In2SiO5 in Pnma by PBE+D4 -> energy of formation -2.0 eV/atom
chalcopyrite ZnGeP2 in I-42d by DFT (PBEsol) -> volume 20 Å³/atom; vs expt.: volume 20.05 Å³/atom (diffraction)
half-Heusler MnPtSn in No. 216 by DFT (PBE) -> density of states within about 0.2 eV of the Fermi level 0.609 states/eV per atom, mean Fermi velocity 5.177 10⁵ m/s, spin polarisation near the Fermi level -19.93 %, largest spin moment on one atom 3.638 μB; vs expt.: ordered moment 3.52 μB (cubic half-Heusler, for Mn, 2 K, powder neutron diffraction)
VWN2 in No. 25, at 5 GPa by PET-MAD-S 1.6 (machine-learned potential) -> volume 9 Å³/atom
La3LiAu2O6 in C2/m by LAK -> calculated band gap 3.2 eV
MgY2Se4 in P-6m2 by DFT (PBE) -> volume 33 Å³/atom
Cu2Mn2AsSb in P4mm by DFT (PBE) (remark: not the ground state) -> density of states within about 0.2 eV of the Fermi level 0.632 states/eV per atom, spin polarisation near the Fermi level -26.24 %, largest spin moment on one atom 2.209 μB
MnCoP in P-62m, +2.4% biaxial strain in the (0001) plane, other dimensions held by DFT (PBE) -> density of states within about 0.2 eV of the Fermi level 0.529 states/eV per atom, spin polarisation near the Fermi level -61.12 %, largest spin moment on one atom 2.831 μB, energy relative to the unstrained cell 18.08 meV/atom, mean in-plane stress, positive in tension 9.983 GPa
WMo3S6Se2 in No. 25, +2.4% shear strain between [100] and [001] by HSE06@PBE -> calculated smallest direct gap 1.768 eV
BaAl2HfO6 in P4/mmm by r2SCAN meta-GGA -> calculated smallest direct gap 2.988 eV
Sn5MgO6 in No. 99, at 8 GPa by r2SCAN+D3(BJ) -> lattice constant a 3.746 Å, lattice constant c 12.60 Å, density 6.704 g/cm³, mean distance to the nearest neighbour 2.122 Å, shortest distance from Mg to its first shell of neighbours 1.932 Å, longest distance from Mg to its first shell of neighbours 1.932 Å
Mo2VN3 in P-3m1, at 1.5 GPa by SevenNet-0 (machine-learned potential) -> volume 10 Å³/atom
GaAl2 in I4/mmm, at 4 GPa by DFT (PBEsol) -> lowest optical phonon at the zone centre (negative if imaginary) 109.3 cm⁻¹
AuCuAl2 in No. 164 by DFT (PBE) -> density of states within about 0.2 eV of the Fermi level 0.388 states/eV per atom, mean Fermi velocity 9.724 10⁵ m/s
cubic perovskite PbSnO3 by r2SCAN meta-GGA -> calculated band gap 2.3 eV; vs expt.: PbSnO3 (Fd-3m): band gap 2.8 eV (powder, UV-vis diffuse reflectance)
Mg2Zn5O7 in No. 8 by DFT (PBE) -> calculated band gap 1.3 eV
In5N2Sb3 in No. 119, +0.8% biaxial strain in the (001) plane by DFT (PBE) -> lattice constant a 4.173 Å, lattice constant c 30.98 Å, density 5.954 g/cm³, mean distance to the nearest neighbour 2.511 Å, shortest distance from N to its first shell of neighbours 2.314 Å, longest distance from N to its first shell of neighbours 2.331 Å
GaAlN2 in P3m1, at 0.5 GPa by DFT (PBE) -> volume 11 Å³/atom
CdSnO3 in No. 12, -0.8% biaxial strain in the (100) plane by DFT (PBEsol) -> lattice constant a 12.06 Å, lattice constant b 3.231 Å, lattice constant c 7.280 Å, density 6.824 g/cm³, mean distance to the nearest neighbour 2.057 Å, shortest distance from O to its first shell of neighbours 1.992 Å; vs expt.: unstrained CdSnO3 (perovskite type, Pnma): density 7.615 g/cm³ (X-ray cell volume)
ordered Zr0.5Ti0.5Si in No. 11, +1% biaxial strain in the (100) plane by SevenNet-0 (machine-learned potential) -> volume 17 Å³/atom
Nb6WC2P5 in No. 156 by PET-OMAD-S (machine-learned potential) -> elastic constant C44 152.6 GPa
TiO2 in No. 14, on the lattice of HfO2 by GLLB-SC (remark: doubtful: a control may not isolate what it is meant to, or may not be quite as described) -> mean electron mass 1.54 m_e; vs expt.: unstrained TiO2 (anatase, I41/amd): electron mass 1 m_e (single crystal)
NiPS4, ultrathin sheet by DFT (PBE) (remark: doubtful: it includes the strain energy of another functional's geometry) -> energy of formation -0.2 eV/atom
PbO, ultrathin sheet by LDA (VWN) -> calculated smallest direct gap 2.423 eV